Within Stillinger-Weber (force field), 8H-SZn (at 2 GPa) is found to have an average volume per atom of 19.3 Å3/atom. Experiment gives SZn (8-layer polytype, P63mc) at ambient pressure a volume of 19.71 Å³/atom (diffraction).